DFT results

| Compound | Symmetry | System | Theory | Remark | Magnetic moment [μB/atom] | experimental value |
|---|---|---|---|---|---|---|
| Nb2Ru7Co | P3m1, No. 156 | - | DFT-r2SCAN | - | 0.13 | - |
| MoNi3 | R-3m, No. 166 | - | r²SCAN+rVV10 | - | 0.39 | - |
| NpSbTe | P4/nmm, No. 129 | - | DFT (LDA) | - | 1.24 | - |
| VSn2PtS8 | P2/m, No. 10 | under uniaxial strain of -1.2% in the [100] direction | vdW-DF-cx | - | 0.08 | - |
| MnB | Cmcm | - | vdW-DF2 | - | 0.74 | saturation moment per atom = 0.77 μB (10 K, vibrating-sample magnetometry) |
| ordered V3Al0.5Ga0.5 | P-4m2, No. 115 | -1.5% (001) biaxial strain | DFT-PBEsol | - | 0.00 | - |
| TiCo2Sn | P4/mmm, No. 123 | -0.5% (001) biaxial strain | DFT-PBEsol | - | 0.35 | unstrained TiCo2Sn (L2_1 Heusler, Fm-3m): saturation moment per atom = 0.5 μB |
| iron diboride | P6/mmm, No. 191 | - | vdW-DF2 | doubtful: it relaxed to a cell whose proportions differ from the given one's by over 8% | 0.24 | - |
| Na5TlFeO4 | Cc, No. 9 | - | DFT-r2SCAN | - | 0.00 | - |
| LiSmPd2P2 | P-3m1 | +1.2% uniaxial strain along [1-100] | DFT-PBEsol | - | 0.92 | - |
| Ag3Mn3VS8 | R-3m, No. 166 | +0.75% (0001) biaxial strain | DFT-HSE06 | - | 0.87 | - |
| Mg6MnO8 | Fm-3m, No. 225 | under uniaxial strain of +1% in the [001] direction, other dimensions fixed | DFT-PBEsol | - | 0.20 | - |
| Mg2MnAs2O8 | P-1, No. 2 | - | DFT-PBEsol | - | 0.38 | - |
| Ti2ZrMoS8 | P2/m, No. 10 | - | HSEsol | - | 0.13 | - |
| FeTi2S4 | F-43m, No. 216 | (111) biaxial strain, ε∥ = +3%, ε⊥ = 0 | DFT-PBEsol | - | 0.00 | - |
| TbCuAs2 | P4/nmm, No. 129 | +1.5% (001) biaxial strain | DFT-r2SCAN | - | 1.52 | - |
| Cr3Hf2Ta3C8 | P2/m, No. 10 | under uniaxial strain of +1.5% in the [001] direction | DFT-HSE06 | - | 0.46 | - |
| WIrCoCu | F-43m, No. 216 | at 4 GPa | DFT-r2SCAN | - | 0.30 | - |
| GdRhGa | P-62m, No. 189 | - | LDA+U+SOC | - | 2.38 | - |
| Mn3PtPdNi7 | Pmmm, No. 47 | at 3 GPa | SOGGA | - | 1.15 | - |
| manganese(II) fluoride | P4/nbm, No. 125 | - | B3LYP | - | 0.00 | - |
| PbPr2Sc2O7 | I4/mmm, No. 139 | - | DFT-PBEsol | - | 0.33 | - |
| NpSO5 | - | atomically thin sheet, biaxial in-plane strain ε = +1.2% | PBEsol+U | - | 0.14 | - |
| Zr3Co8In | P3m1, No. 156 | magnetic ordering: ferromagnetic | DFT-r2SCAN | - | 0.88 | - |